Computed values

| Crystal | Symmetry | System | Functional | Remark | Result | experiment |
|---|---|---|---|---|---|---|
| CuNiSe$_{2}$S$_{2}$ | P2/m | +1.5% uniaxial strain along [001], other dimensions held | DFT (PBEsol) | - | calculated band gap 0.00 eV | - |
| TiFeBiPbO$_{6}$ | Imm2 | - | r2SCAN meta-GGA | - | net moment 0.50 μB per atom | - |
| WTiO$_{5}$ | I4mm | - | SevenNet-l3i5 (machine-learned potential) | - | volume 18.1 Å³ per atom | - |
| VS$_{2}$ | - | 2D form, +3% uniaxial strain in its plane, at right angles to a shortest lattice vector, other dimensions held | RPBE | - | work function 5.81 eV | - |
| SiGe | P21/m | +1.2% biaxial strain in the (001) plane | CHGNet 0.3.0 (machine-learned potential) | - | volume 22.2 Å³ per atom | - |
| GeSi$_{5}$ | I-4m2 | - | GFN1-xTB (tight binding) | - | volume 22.3 Å³ per atom | - |
| Si$_{3}$C$_{2}$Ge | P3m1 | at 20 GPa | r2SCAN meta-GGA | - | volume 11.6 Å³ per atom | - |
| Co$_{2}$RhIr | R-3m | +1.5% shear strain between [0001] and [1-100] | DFT (PBEsol) | - | net moment 0.99 μB per atom | - |
| In$_{2}$GeSiO$_{7}$ | C2/m | C2/m order with 100% unlike pairs | r2SCAN meta-GGA | - | mean electron mass 0.32 electron masses | - |
| ScInN2 | Pmm2 | +1.5% biaxial strain in the (001) plane, other dimensions held | DFT (PBE) | - | mean electron mass 0.18 electron masses | - |
| hcp Cd | P63/mmc | -4.5% biaxial strain in the (10-10) plane | DFT (PBEsol) | - | lattice constant c 5.382 Å; density 8.911 g/cm³; mean distance to the nearest neighbour 2.809 Å; shortest distance from Cd to its first shell of neighbours 2.809 Å; longest distance from Cd to its first shell of neighbours 3.760 Å; strain normal to the (10-10) plane 8.837 % | unstrained Cd (hcp, P63/mmc): density = 8650 kg/m³ (293 K); unstrained Cd (hexagonal, P63/mmc): a = 2.979, c = 5.619 Å |
| RhVHf$_{2}$ | P4/mmm | - | MACE-MPA-0 (machine-learned potential) | without LO-TO splitting | top optical phonon 219 cm⁻¹ | - |
| GeBi$_{3}$SbS$_{7}$ | P3m1 | - | PBE0@PBE | - | calculated smallest direct gap 1.535 eV | - |
| Ag$_{3}$KSe$_{2}$ | C2/m | - | revPBE+D3(BJ) | doubtful: the gap is so narrow that the bands may be crossed or inverted | calculated band gap 0.10 eV | band gap = 1.0 eV (powder, UV-vis spectroscopy) |
| Hf2Br3Cl3 | Cm | - | optB88-vdW | doubtful: it includes the strain energy of another functional's geometry | energy of formation -1.79 eV per atom | - |
| K5NiP2 | P63/mmc | - | DFT (PBE) | - | lattice constant a 5.661 Å; lattice constant c 18.32 Å | - |
| TiGeO$_{4}$ | F-43m | - | LAK | - | volume 23.3 Å³ per atom | - |
| AlB$_{3}$N$_{4}$ | Pmm2 | at 4.5 GPa | GFN1-xTB (tight binding) | - | volume 9.6 Å³ per atom | - |
| Au$_{3}$La$_{3}$As$_{4}$ | I-43d | - | MACE-MPA-0 (machine-learned potential) | - | energy of formation -0.93 eV per atom | - |
| HfTiN2 | P4/mmm | - | WC | - | density of states within about 0.2 eV of the Fermi level 0.393 states/eV per atom; mean Fermi velocity 7.648 10⁵ m/s | - |
| LuScSi2O7 | C2 | - | DFT (PBEsol) | - | hole mass (harmonic mean over directions) 2.696 m_e; shear modulus (Hill average) 69.69 GPa; Young's modulus (Hill average) 182.6 GPa | - |
| As$_{2}$O$_{3}$ | - | 2D form | vdW-DF2 | - | electron affinity 2.00 eV | - |
| In2AuCl3 | P-3m1 | - | r²SCAN+rVV10+SOC | - | volume 26.9 Å³ per atom | - |
| In$_{3}$Au$_{3}$Ti$_{2}$ | Amm2 | - | r2SCAN meta-GGA | - | density of states within about 0.2 eV of the Fermi level 0.592 states/eV per atom | - |
| cubic Laves phase Mn$_{2}$Zr | - | no spin | DFT (PBE) | - | lattice constant a 6.994 Å; density 7.809 g/cm³; mean distance to the nearest neighbour 2.615 Å | - |
| Na4BaN2 | I41/amd | - | DFT (PBE) | - | density 2.720 g/cm³; mean distance to the nearest neighbour 2.466 Å; lattice constant a 4.571 Å; lattice constant c 30.07 Å; mean distance from the Na site to its first shell of neighbours 2.529 Å | - |
| cubic TiBaO$_{3}$ | - | +0.5% uniaxial strain along [110] | PET-OMAD-S+D3(BJ) (machine-learned potential) | - | volume 12.3 Å³ per atom | unstrained TiBaO3 (Pm-3m): volume = 12.89 Å³/atom (diffraction) |
| Ni$_{5}$Pt | C2/m | - | DFT (PBEsol) | - | calculated band gap 0.00 eV | - |
| As2K4Zn | No. 166 | - | DFT-LDA | - | volume 33.3 Å³ per atom | volume = 36.67 Å³/atom (293 K, diffraction) |
| Cu$_{2}$H$_{2}$OS | Pm | -2.4% uniaxial strain along [010], other dimensions held | DFT (PBE) | - | mean distance to the nearest neighbour 1.478 Å; shortest distance from Cu to its first shell of neighbours 1.990 Å; longest distance from Cu to its first shell of neighbours 2.578 Å | - |
| rutile GeO2 | P42/mnm | +2.25% shear strain between [100] and [001] | DFT (PBEsol) | - | lowest optical phonon at the zone centre (negative if imaginary) 150.2 cm⁻¹; mean electronic relative permittivity 4.401; long-wavelength refractive index (mean over directions) 2.098 | unstrained GeO2 (P42/mnm): electronic permittivity = 4.1 (in the basal plane); unstrained GeO2 (tetragonal, rutile, P42/mnm): refractive index = 2.05 |
| AlGaCu$_{2}$Te$_{4}$ | I-4 | +1.2% uniaxial strain along [100] | MACE-MPA-0+D3(BJ) (machine-learned potential) | - | volume 27.2 Å³ per atom | - |